Ba₁₁Ir₃O₂₂ [C222₁] by DFT-r2SCAN => mass density 6.82 g/cc, energy relative to competing phases 30 meV atom⁻¹, E_coh 5.15 eV per atom
O₈V₄Y [P2₁/c], element: Li by derived from the filling of voids (a learned potential's choice of filling) => specific capacity Q at full Li insertion 63 mAh/g
CrSeI [I41md] by r2SCAN+rVV10 => shear modulus 24 GPa, Young's modulus 59 GPa
Ta2NO7 [P-1] by r2SCAN+rVV10 => E_form -2.23 eV per atom
ditungsten trinitride [Cm] by DFT-r2SCAN => shear modulus 197 GPa, Young's modulus 481 GPa
Co₂Hf₂Pd₁₃Ti₃ [P4/mmm] by DFT-r2SCAN (remark: the magnetic order is undecided) => total magnetic moment per atom 0.07 Bohr magnetons per atom
B₄CoTa₃ [C2/m] by DFT-r2SCAN => E_form -0.74 eV per atom
manganese diselenide [Pnnm] by DFT-HSE06 => average altermagnetic spin splitting (HSE06) 0.049 eV
CaTiAs2 [P4/nmm] by DFT-r2SCAN => mass density 3.98 g/cc, E_coh 4.12 eV per atom, density of states at the Fermi level 0.07 per eV per atom
CoNiSi₄ [R-3m] by r2SCAN+DMFT at 600 K with a fixed double counting => percentage of magnetic-ion-derived states at the poorer edge of the DMFT gap Eg, reported as 0 if Eg is zero or set by a wide band 0.00 %
wurtzite copper hydride(21-30) slab by DFT-r2SCAN => ionisation energy 4.44 eV
AsCrFMn [Pmmn] by r2SCAN+rVV10 => cell volume per atom 14.3 Å³ per atom
As₃Cr₂Y [Cmcm] by r2SCAN+rVV10 => E_form -0.69 eV per atom
Al₂O₅Si [C2/m] by DFT-HSE06 => theoretical smallest direct gap 7.30 eV; vs measured: Al2O5Si (Pnma): band gap = 9.1 eV (single crystal, XPS valence edge plus core-level electron energy loss onset)
BeCN₂ [Pnma] by DFT-r2SCAN => mass density 2.15 g/cc, energy relative to competing phases 8 meV atom⁻¹, E_coh 5.83 eV per atom
La2Y2MnFe3O12 [P21/c] by DFT-r2SCAN => maximum altermagnetic spin splitting 0.15 eV, avg. altermagnetic splitting ΔE_avg 0.046 eV, altermagnetic (AM) stabilisation energy ΔE = min(E_non-AM) − min(EAM) 6.9 meV per magnetic atom
CCr₃Ge [Cmcm] by DFT-r2SCAN => maximum magnetic moment on an individual atom 1.99 μB, magnetization 0.00 T, abs(P(EF)) 0.00 %, ferromagnetic stabilization energy relative to the lowest competing magnetic order -115 meV per magnetic atom
Al₂FeMn [I4/mmm] by r2SCAN with spin-orbit coupling in second variation => r2SCAN m_orb at the site with the largest local moment 0.010 μB
Ba₂MgN₃Sm [P3m1] by DFT-r2SCAN => mass density 5.65 g/cc, energy relative to competing phases 95 meV atom⁻¹, density of states at the Fermi level 0.28 per eV per atom
CuNiS₄Y [Fmmm] by r2SCAN+rVV10 => mass density 4.35 g/cc, energy relative to competing phases 257 meV atom⁻¹, E_coh 4.55 eV per atom, density of states at the Fermi level 0.50 per eV per atom
Te₄VZr [Pc] by r2SCAN+rVV10 => E_form -0.77 eV per atom
As₃Hf₄Li [P-31m] by DFT-r2SCAN => total magnetic moment per atom 0.00 Bohr magnetons per atom
CoGaS₅Ta [R3m] by r2SCAN+rVV10 (remark: the magnetic order is undecided) => total magnetic moment per atom 0.08 Bohr magnetons per atom
Au₂PdV₃(010) slab [C2/m] by DFT-r2SCAN => electron work function 4.46 eV
B20 CoSi [P213] by DFT-r2SCAN => cell volume per atom 10.5 Å³ per atom
ErMo3 [Fm-3m] by DFT-r2SCAN => cell volume per atom 17.3 Å³ per atom
BaRuF5 [P212121] by r2SCAN+U (remark: the magnetic order is undecided) => total magnetic moment per atom 0.14 Bohr magnetons per atom
tungsten(III) oxide(0001) slab [R-3c] by DFT-r2SCAN => surface formation energy 2.91 J m-2
BiGaO3 [R-3] by DD-r2SCANH with spin-orbit coupling => minimum direct energy gap less the fundamental gap with the dielectric-dependent hybrid DD-r²SCANH 0.05 eV
CoHf2Se6 [P-3m1] by r2SCAN+rVV10 => theoretical energy gap 0.00 eV
CoGeRh [Cmcm], double counting: fixed, bands: r2scan, kelvin: 600 by r2SCAN+DMFT at 600 K with a fixed double counting => percentage of magnetic-ion-derived states at the poorer edge of the DMFT gap Eg, reported as 0 if Eg is zero or set by a wide band 0.00 %
V16Zn3Sn5 [P4/mmm] by DFT-r2SCAN => cell volume per atom 15.5 Å³ per atom